First-principles data

Be₂Zn₃S₄Se [R3m, rhombohedral], uniaxial [112̄0] strain of +1.6%
functional: PET-MAD-S 1.6 (machine-learned potential)
V/N: 18.2 A^3/atom

ordered V₃Sn₀.₅Ge₀.₅ [Pm3̄, cubic], ε_biax = -1.5% in the (001) plane
functional: SevenNet-0 (machine-learned potential)
V/N: 14.3 A^3/atom

RuIrSi₄ [P4/mmm, tetragonal], ε_biax = +2% in the (110) plane
functional: PET-OMat-S (machine-learned potential)
remark: doubtful: it relaxed to a cell whose proportions differ from the given one's by over 8%
V/N: 15.7 A^3/atom

D019 Ti3Ga [P63/mmc]
functional: DFT-PBEsol
V/N: 15.8 A^3/atom
lab value: volume = 16.54 Å³/atom (diffraction)

ordered Ta₀.₅Nb₀.₅VO₅ [Pm, monoclinic], ε_biax = +1.2% in the (100) plane
functional: DFT (r2SCAN)
V/N: 13.2 A^3/atom

ordered Na₀.₇₅Li₀.₂₅NbO₃ [C2, monoclinic], ε_biax = -1.5% in the (001) plane
functional: DFT (r2SCAN)
V/N: 13.1 A^3/atom

BaTiO3 [Amm2]
functional: DFT (r2SCAN)
V/N: 13.1 A^3/atom
lab value: volume = 12.85 Å³/atom (diffraction)

AuPAsCl [R3m, rhombohedral]
functional: DFT-PBEsol
V/N: 21.6 A^3/atom

MnP-type NiGe, ε_biax = -1.6% in the (100) plane
functional: PET-OMat-S (machine-learned potential)
V/N: 13.5 A^3/atom
lab value: unstrained NiGe (Pnma): volume = 13.40 Å³/atom (diffraction)

SiO₂ [Pna2₁, orthorhombic], uniaxial [001] strain of +3.6%
functional: PET-OMAD-S (machine-learned potential)
V/N: 15.7 A^3/atom
lab value: unstrained SiO2 (P3121): volume = 12.58 Å³/atom (diffraction)

calcite-type VBO3 [R-3c], spins ferromagnetic
functional: DFT-PBE
V/N: 9.2 A^3/atom
lab value: VBO3 (R-3c): volume = 8.64 Å³/atom (diffraction)

PbCuS₂ [P4/mmm, tetragonal]
functional: MACE-MPA-0 (machine-learned potential)
V/N: 20.9 A^3/atom

Ge₂SiC [P3m1, trigonal], at 0.5 gigapascals
functional: rev-vdW-DF2
V/N: 16.4 A^3/atom

CaPbNb₂O₆ [P4/mmm, tetragonal]
functional: DFT-PBEsol
V/N: 12.9 A^3/atom

ordered Ta₁.₅Nb₁.₅Ge [R32, rhombohedral]
functional: DFT-PBEsol
V/N: 16.7 A^3/atom

HfSSe [P-3m1], at 2 GPa
functional: PET-OMat-S+D3(BJ) (machine-learned potential)
V/N: 21.8 A^3/atom

BaMn₆Ni₂Al₃ [P6/mmm, hexagonal]
functional: DFT-PBE
V/N: 17.1 A^3/atom

Al₂SiO₅ [C2/c, monoclinic]
functional: rigid-ion Morse (force field)
V/N: 8.5 A^3/atom
lab value: Al2SiO5 (P-1): volume = 9.17 Å³/atom (diffraction)

hexagonal close-packed V
functional: DFT-PBEsol
V/N: 13.4 A^3/atom
lab value: V (Im-3m): volume = 13.94 Å³/atom (diffraction)

Na₂MnF₆ [Fm3̄m, cubic]
functional: DFT-PBEsol
V/N: 12.4 A^3/atom

AlB₃N₄ [Amm2, orthorhombic], at 1 gigapascals
functional: rVV10
V/N: 10.0 A^3/atom

MgSnO₂ [Pm, monoclinic], at 7.5 gigapascals
functional: r2SCAN+D3(BJ)
V/N: 13.8 A^3/atom

Ga4P2AsSb [Cm]
functional: DFT-PBEsol
V/N: 22.6 A^3/atom

Mn₄ZnO₈ [C2/m, monoclinic], ε_biax = +1.6% in the (001) plane
functional: DFT-PBE
V/N: 11.6 A^3/atom